Task: estimate the HSEsol result for monoclinic BaHfSbScSe<sub>6</sub> (space group Pc, No. 7).
Answer: static dielectric constant 23

Q: What does r2SCAN+U, with PBEsol+U's ε∞ give for FeTi6SbO16 (space group C2/m)?
A: The static dielectric constant is 108.

Task: estimate the r2SCANh result for orthorhombic LiLuO<sub>4</sub>Si (space group Pnma, No. 62).
Answer: static dielectric constant 12

Task: estimate the r2SCAN+U result for tetragonal O<sub>4</sub>RhV (space group P4<sub>3</sub>, No. 78).
Answer: static dielectric constant 30

Q: What does r2SCAN+U, with HSE06's ε∞ give for monoclinic NpO<sub>6</sub>W (space group Pc, No. 7)?
A: The static dielectric constant is 16.

Task: estimate the r2SCANh result for monoclinic Li<sub>2</sub>O<sub>7</sub>W<sub>2</sub> (space group C2, No. 5).
Answer: static dielectric constant 19
Experiment gives Li2O7W2 (P-1) a static permittivity of 12.2 (polycrystal, 94.1% dense, microwave measurement at 9.8 GHz).

Q: What does DFT-r2SCAN give for monoclinic Al<sub>2</sub>MgP<sub>4</sub>Si (space group Pc, No. 7)?
A: The static dielectric constant is 10.

Q: What does r2SCANh give for tetragonal Al<sub>2</sub>As<sub>4</sub>GeMg (space group I-4, No. 82)?
A: The static dielectric constant is 11.

Q: What does r2SCAN+U, with HSE06's ε∞ give for tetragonal MgO<sub>4</sub>V<sub>2</sub> (space group I4<sub>1</sub>/a, No. 88)?
A: The static dielectric constant is 11.

Q: What does r2SCAN+U give for γ-O<sub>3</sub>W?
A: The static dielectric constant is 78.
In the lab, it shows a static permittivity of 300.

Task: estimate the r2SCANh result for orthorhombic AuGaS<sub>2</sub> (space group Ibam, No. 72).
Answer: static dielectric constant 7

Q: What does r2SCANh give for rhombohedral CaHgO<sub>2</sub> (space group R-3m, No. 166)?
A: The static dielectric constant is 7.